Computed values

Formula	Space group	Method	Atomic volume [A^3/atom]	measured
Ag2InGaTe4	I-4, No. 82	WC	32.1	-
HgZnSe2	P3m1, No. 156	Stillinger-Weber (force field)	25.3	-
ZrTiO4	C2/m	rigid-ion Morse (force field)	12.8	-
Al3Ga5Te2Se2S4	P1	SevenNet-l3i5 (machine-learned potential)	27.1	-
Si4Ge2CSn	P3m1, No. 156	GGA-PBEsol	19.5	-
PdAsP	Cc, No. 9	LDA	17.4	-
HgTe	F-43m	PBE+D3	35.8	volume = 33.70 Å³/atom (diffraction)
SnSi3Ge4	Amm2	GFN1-xTB (tight binding)	24.1	-
Cs3SbAsI9	P3m1, No. 156	r²SCAN	45.5	-
SnSi2Ge3	I-4m2, No. 119	PET-OMAD-S (machine-learned potential)	23.4	-
MoCr2Ge6	C222, No. 21	LDA	13.6	-
NbP	I41md, No. 109	MACE-MPA-0+D3(BJ) (machine-learned potential)	15.1	-
Ag2InGaSe4	I-4, No. 82	GGA-PBEsol	25.8	-
LaYTaNbO8	C2, No. 5	GGA-PBEsol	12.8	-
HfZr3Se8	P-3m1, No. 164	PET-OMAD-S+D3(BJ) (machine-learned potential)	22.6	-
AlGa3Sb4	P3m1	GGA-PBE	30.0	-
Li3Sc	Pm-3m, No. 221	GGA-PBE	21.7	-
rock-salt ZnO	-	optB88-vdW	9.9	ZnO (P63mc): volume = 11.90 Å³/atom (298 K, diffraction)
SnSi3	Fmm2	GFN1-xTB (tight binding)	25.4	-
Al	Fm-3m, No. 225	GGA-PBE	16.5	volume = 16.60 Å³/atom (diffraction)
In2AlGaN4	Pm	GFN1-xTB (tight binding)	14.8	-
cubic CoGe	-	SevenNet-l3i5+D3(BJ) (machine-learned potential)	12.0	-
Bi2Sb6SeS5Te6	Pm, No. 6	MACE-MPA-0+D3(BJ) (machine-learned potential)	28.3	-
Li18Si5Ge3	P3m1	GGA-PBE	15.4	-
SiGeO4	C2221	GGA-PBEsol	14.6	-
CsRb3PbCl6	R-3c, No. 167	GGA-PBE	36.6	-
AlIn3As2Sb2	Fmm2, No. 42	GGA-PBE	31.5	-
CaPbMg4S6O24	P-3, No. 147	GGA-PBE	13.3	-
Hf2SSeTe2	Pm, No. 6	PBE+D3(BJ)	25.9	-
MnCoAs	P-62m, No. 189	MACE-MPA-0 (machine-learned potential)	13.2	-
cubic perovskite BaNbO3	Pm-3m	SevenNet-l3i5 (machine-learned potential)	14.3	volume = 13.18 Å³/atom (diffraction)
sulvanite Cu3NbSe4	P-43m, No. 215	PET-MAD-S 1.6 (machine-learned potential)	22.8	-